Computed values

PBE0@PBE predicts that an ultrathin sheet of ordered W0.5Mo0.5O3 (space group #6) (layer count 1) (remark: doubtful) has an E_vac − E_CBM of 6.27 eV.
LDA gives Ga4RbSe4Te4Tl3 (space group #21) a direction-averaged hole mass m_h (harmonic mean) of 0.453 m_e.
PBE predicts that CCa2Si3 (space group #155) has a formation energy from the elements of -0.10 eV/atom.
PBEsol predicts that a thin film exposing the (001) face of yttrium arsenide (about 12 Å thick, with scandium in place of the outermost yttrium) has a work function of 4.52 eV.
PBE0@PBE gives HfNNbO3(100) surface (space group #4) (14.9 Å slab) a calculated min. direct gap of 4.805 eV.
BLYP+U predicts that MgO6PV (space group #8) (remark: doubtful) has a CBM effective mass of 2.84 m_e.
r2SCAN gives NbO10TaV2 (space group #6) an avg. distance from Nb to its 5 NNs of 1.931 Å.
AM05 predicts that the (101) surface of Nb4CoSi (space group P4/mcc) (3.9 Å film) (remark: doubtful: it includes the strain energy of another functional's geometry) has a surface energy per unit area of 2.73 J/m2.
PBEsol gives Sn substituting for W (site 1 of 2) in WN (space group P63/mmc) (1 in 16) a N(E) within ~0.4 eV of E_F of 0.371 states/eV per atom.
r2SCAN gives Fe6Mn(100) surface (space group #12) (4.4 Å slab) a net magnetic moment μ of 2.76 μB/atom.
HSE06@PBE gives an ultrathin sheet of zinc chloride (space group #166) (N = 2 layers) an ionization potential of 8.89 eV.
PET-MAD-S 1.6 (machine-learned potential) predicts that tetragonal thallium indium ditelluride has a formation energy from the elements of -0.51 eV/atom.
MACE-MPA-0 (machine-learned potential) predicts that Te4TiV (space group #10) (remark: doubtful: it includes the strain energy of another functional's geometry) has a formation energy from the elements of -0.50 eV/atom.
Experimentally, AlCu (C2/m) has a volume of 14.03 Å³/atom (diffraction). PBEsol gives AlCu (space group P4/mmm) a volume per atom of 13.0 Å3/atom.
HSE06@PBE gives an ultrathin sheet of Cl2HfP2Zr (space group #6) (N = 2 layers) (remark: doubtful) an ionization potential of 7.00 eV.
PBE0@PBE gives AgPS3(110) surface (space group #12) (22.6 Å slab) a calculated min. direct gap of 3.465 eV.
r2SCAN+D4 predicts that Vac_Ga^0 (next to 1 Ga and 3 S) in Ga3InSSe3 (space group #156) (biaxial ε_∥ = +2%, (0001) plane in the ordered lattice's basis, cell size 32 atoms) (remark: doubtful) has a total spin moment m_s of the cell of 0.222 μB and a largest on-site spin moment of 0.018 μB.
PBE+D3(BJ) predicts that an ultrathin sheet of CaCl6Mg2 has an ionization potential of 8.21 eV.
rev-vdW-DF2 gives chalcopyrite lithium indium telluride(110) surface (9.2 Å slab) an E_vac − E_CBM of 4.16 eV.
PBEsol predicts that a sheet of MoWS2Te2 (remark: doubtful: it includes the strain energy of another functional's geometry) has an alloy formation energy referenced to the corresponding WSTe and MoSTe sheets of -2.544 meV atom⁻¹.
PBEsol predicts that nickel tungstate(001) surface (space group #13) (4.9 Å slab) has an E_vac − E_CBM of 6.19 eV.
PBE+D3(BJ) predicts that AuCu3Sn4(10-10) surface (space group #164) (3.6 Å slab) (remark: doubtful: it includes the strain energy of another functional's geometry) has a surface energy per unit area of 1.07 J/m2.
PET-MAD-S 1.6 (machine-learned potential) predicts that the (10-10) surface of AuAgSn2 (space group P-3m1) (14.9 Å film) has a surface energy per unit area of 0.69 J/m2.
In the lab, Bi (R-3m) shows a work function of 4.4 eV (average of many determinations). LDA predicts that rhombohedral bismuth(0001) surface (space group #166) (7.7 Å slab) has a work function of 4.39 eV.
PBE gives H_i^0 in ordered Si2.5Ge0.5C2 (space group #82) (supercell size: 40 atoms) a calculated largest spacing between adjacent energy levels near the Fermi level of 0.600 eV and a calculated HOMO-LUMO energy gap ΔE_HL of 0.000 eV.
PBE predicts that Cd5Se4Te (space group I-4m2) has an elastic constant C13 of 37.16 GPa, an elastic constant C33 of 53.54 GPa, an elastic constant C44 of 20.21 GPa, a polycrystalline Poisson's ratio ν (Hill average) of 0.348, a longitudinal sound velocity v_l (polycrystalline) of 3.405 km/s and a speed of sound (shear waves, polycrystal) of 1.643 km/s.
HSE06 gives a thin film exposing the (110) face of potassium chloride (about 8 Å thick, with sodium in place of the outermost potassium) an ionization potential of 6.91 eV.
MACE-MPA-0 (machine-learned potential) predicts that S2SeZn3(100) surface (space group #44) (5.8 Å slab) has a surface energy per unit area of 0.41 J/m2.
PBEsol gives Al2Ni3 (space group #123) a N(E) within ~0.4 eV of E_F of 0.659 states/eV per atom, a spin polarization around the Fermi energy of -7.93 % and a largest on-site spin moment of 0.205 μB.
PBE gives ordered MnGa0.5Al0.5(110) surface (space group #47) (10.9 Å slab) a net magnetic moment μ of 1.30 μB/atom.
PBE predicts that Hf2N8PbSi3 (space group #5) has a CBM effective mass of 0.46 m_e.
PBEsol gives titanium monosilicide(110) surface (space group #225) (8.9 Å slab) a work function of 4.49 eV.